Simulation summary

HSE06 hybrid DFT run on spinel ZnCr2S4 [Fd-3m] finished: HSE06 band gap reduction on ferromagnetic spin alignment = 0.71 eV, FM-state bandgap (HSE06) = 1.68 eV
r2SCAN meta-GGA run on KMn2AsS [#65] finished: density = 3.69 g/cm^3, decomposition energy ΔE_d (compound minus competing phases) = 6 meV/atom, E_coh = 3.57 eV atom⁻¹
r2SCAN meta-GGA run on Tb2CF2 [#164] finished: density = 8.19 g/cm^3, decomposition energy ΔE_d (compound minus competing phases) = -93 meV/atom
r2SCAN meta-GGA run on MnCuAl5 [Cmc21] finished: density = 4.09 g/cm^3, decomposition energy ΔE_d (compound minus competing phases) = 96 meV/atom, E_coh = 3.70 eV atom⁻¹, density of states at the Fermi level = 0.31 per eV per atom
r2SCAN+U run on cobaltic fluoride [#88] finished: V/N = 17 A^3/atom [expt.: CoF3 (R-3c): volume = 12.09 Å³/atom (diffraction)]
DFT (PBE) run on Ru2Os3IrZn2 [#187], ISPIN = 1 finished: shear modulus = 146 GPa, Young's modulus E = 371 GPa
r2SCAN meta-GGA run on K3Mo4O13 [#139] finished: density = 4.56 g/cm^3, decomposition energy ΔE_d (compound minus competing phases) = 68 meV/atom, E_coh = 5.26 eV atom⁻¹, density of states at the Fermi level = 0.06 per eV per atom
r2SCAN meta-GGA run on magnesium metavanadate [#5] finished: magnetic moment per atom = 0.0 Bohr magnetons per atom
r2SCAN+U run on NaCr2F6 [#2] finished: formation enthalpy = -2.9 eV atom⁻¹
r2SCAN meta-GGA run on SrPd5 [#191] finished: formation enthalpy = -0.4 eV atom⁻¹
r2SCAN meta-GGA run on Ti3Ni3BeP2 [#189] finished: shear modulus = 119 GPa, Young's modulus E = 296 GPa
r2SCAN meta-GGA run on SrCaVN3 [#15], ISPIN = 1 finished: formation enthalpy = -1.4 eV atom⁻¹
DFT (PBE) run on Ta3C2N [P63/mmc] finished: magnetic moment per atom = 0.0 Bohr magnetons per atom
an optimally tuned hybrid with spin-orbit coupling run on tetragonal bismuth(III) oxybromide [#129] finished: calculated E_g = 3.4 eV [expt.: band gap = 2.83 eV (powder, diffuse reflectance)]
r2SCAN+U run on LiMn2AsO6 [#146] finished: V/N = 9 A^3/atom
r2SCAN meta-GGA run on Li2NbMoO4 [#187] finished: shear modulus = 102 GPa, Young's modulus E = 253 GPa
r2SCAN+U run on Mn2VF6 [#12] finished: V/N = 12 A^3/atom
r2SCAN meta-GGA run on U11C4S4 [#12] finished: energy released upon reaction with solid Fe = 0.00 eV atom⁻¹, mass of Fe taken up in step 1 relative to initial sample mass = 0.0 %
r2SCAN+rVV10 run on Eu2PO3N [P21/m] finished: largest atomic magnetic moment = 6.80 Bohr magnetons, magnetic polarization J = 1.69 T, ferromagnetic stabilization energy relative to the lowest competing magnetic order = 5 meV per magnetic atom
r2SCAN+U+rVV10 run on K3Mo2Cl12 [#3] finished: V/N = 27 A^3/atom
r2SCAN meta-GGA run on NaSc2TaC2 [P63/mmc] finished: formation enthalpy = -0.5 eV atom⁻¹
r2SCAN+U run on ZnMn3O6 [#146] finished: density = 5.40 g/cm^3, decomposition energy ΔE_d (compound minus competing phases) = 26 meV/atom
r2SCAN meta-GGA run on CsKSrWO5 [#129] finished: formation enthalpy = -2.5 eV atom⁻¹
RPBE against the same mixture run on BaSr2As2 [#164], compare: mixture finished: energy above the competing-phase mixture (RPBE) = -17 meV/atom
r2SCAN meta-GGA run on Eu2YbAs2 [#148] finished: magnetic moment per atom = 2.8 Bohr magnetons per atom
r2SCAN meta-GGA run on LuFe4P2 [#136] finished: density = 8.10 g/cm^3, E_coh = 4.88 eV atom⁻¹, density of states at the Fermi level = 0.542 per eV per atom
r2SCAN+rVV10 run on Cs2NaCuCl6 [#225] finished: formation enthalpy = -1.7 eV atom⁻¹
r2SCAN meta-GGA run on Ni2MnIrO6 [#146] finished: largest atomic magnetic moment = 2.46 Bohr magnetons, magnetic polarization J = 0.00 T, Fermi-level spin polarization magnitude = 100 %, ferromagnetic stabilization energy relative to the lowest competing magnetic order = -50 meV per magnetic atom
r2SCAN+U run on CaCrMoO4 [#74] finished: formation enthalpy = -2.5 eV atom⁻¹
PBEsol+DMFT at 600 K, paramagnetic run on MgMnB2O5 [#2], double counting: following, kelvin: 600 finished: paramagnetic bandgap E_g calculated with DMFT = 5.1 eV, maximum single-axis long-lived local moment of the paramagnetic phase from DMFT = 4.9 Bohr magnetons, highest DMFT-calculated instantaneous local moment along the quantization axis = 4.87 Bohr magnetons
r2SCAN meta-GGA run on CeRuGe [#129] finished: magnetic moment per atom = 0.4 Bohr magnetons per atom
PET-OMATPES, in a cluster expansion on structures that the potential relaxed and DFT didn't run on Mn3Rh4Sb3 [P-3m1], pair: Mn Sb (remark: or higher) finished: order–disorder transition temperature from an MLIP-based cluster expansion = 4000 K, temperature for complete loss of chemical long-range order from an MLIP cluster expansion (CE) = 4000 K